Formula	Symmetry	System	experimental value	Theory	Remark	Result
Cr3Si-type Mo3Al	-	Zn_Al center, 1 of 8 replaced	-	HSE03	-	average DOS within approximately ±0.4 eV of the Fermi level 0.362 states/eV per atom
Mg3V2O8	#64	-	-	HSE06	-	formation energy from the elements -2.69 eV/atom
WMoSSe3	#25	Cl_S center, 1 of 8 replaced	-	r2SCAN	-	net spin magnetisation per cell 1 μ_B; largest local spin magnetic moment μ_spin 0.445 μ_B
ZrTiGeSi3	#5	-	-	MACE-MPA-0 (machine-learned potential)	-	formation energy from the elements -0.48 eV/atom
Ba2Pt4Ga3Sb	#21	Y_Ba center, 1 of 6 replaced	-	HSE06	-	substitution energy -0.39 eV
Y8IrZn2	P-1	-	-	BEEF-vdW	-	average DOS within approximately ±0.4 eV of the Fermi level 0.917 states/eV per atom
AgZnInSe3	Cm	Hg substituting for In, 1 in 6	-	mBEEF	doubtful: it includes the strain energy of another functional's geometry	substitution energy 1.51 eV
Ti8C3N4	#12	neutral V_N center (site 2 of 3), 30-atom supercell, referenced to the pure elements	-	PBEsol	-	ΔEf 5.05 eV
MgZn2N2	P-3m1	(11-20) surface, 9.9 Å film	-	TM	-	valence band maximum below the vacuum level 4.43 eV
Ni4Cu2Ag2InSn3	#44	-	-	MACE-MPA-0 (machine-learned potential)	-	volume 17.9 A^3/atom
In3AsS3	#8	(010) slab, 4.0-Å-thick slab	-	PET-OMat-S (machine-learned potential)	-	surface energy γ 0.24 J m-2
Li2OsCl6	#148	2D sheet, 2-layer	-	r2SCAN	-	average DOS within approximately ±0.2 eV of the Fermi level 0.502 states/eV per atom; DOS spin polarization near EF -100 %; largest local spin magnetic moment μ_spin 1.318 μ_B
Lu2O2Se	#164	(11-20) slab, 5.6-Å-thick slab	-	r2SCAN	-	electron affinity 2.41 eV
SrCaPtAl	#160	Au_Pt center, 7.69% Au-doped	-	rMS-RPBEl	-	average DOS within approximately ±0.4 eV of the Fermi level 0.773 states/eV per atom
IrAlO4	#65	(100) slab, 9.3-Å-thick slab	-	PBEsol	-	surface energy γ 2.51 J m-2
K2GeSe3	#2	P_Se center (site 1 of 3), 1 of 18 replaced	-	r2SCAN+rVV10	-	net spin magnetisation per cell 1 μ_B; largest local spin magnetic moment μ_spin 0.418 μ_B
Po3Bi2	#166	2D sheet, 2-layer	-	PBEsol+D3	-	valence band maximum below the vacuum level 4.63 eV
ZrTiI4	Cm	sheet, 1 layer	-	r2SCAN+D3(BJ)	-	electron affinity 3.96 eV
SrSiO3	#166	-	SrSiO3 (Pm-3m): bulk modulus = 211 GPa (diamond-anvil cell P-V data)	rigid-ion Morse (force field)	-	K0 150 GPa
MnNiSe2O8	#164	neutral Mn_Se center, supercell of 36 atoms	-	PBEsol+SOC	not the ground state; doubtful: the moment doesn't fit the electron count, so bands are partly filled on this k-mesh	net spin magnetisation per cell 20.86 μ_B; largest local spin magnetic moment μ_spin 4.457 μ_B; largest orbital moment magnitude on any atom 0.188 μ_B
Sc5Bi4Se	-	(001) surface slab, ~15 Å thick, indexed on the ordered crystal's axes	-	r2SCAN	-	average DOS within approximately ±0.2 eV of the Fermi level 0.259 states/eV per atom
Fr2TaSCl5	I4mm	-	-	r2SCAN	-	length of lattice vector a 7.372 Å; c-axis lattice parameter 10.85 Å
NiAuSnSb	-	(11-20) surface slab, ca. 10 Å thick, in the ordered crystal's own setting, outermost Sn sites occupied by Ge	-	HSE06	-	average DOS within approximately ±0.2 eV of the Fermi level 0.404 states/eV per atom
TaWN	#157	C_N center (site 2 of 2), 1 of 9 replaced	-	r2SCAN+SOC	-	average DOS within approximately ±0.4 eV of the Fermi level 0.440 states/eV per atom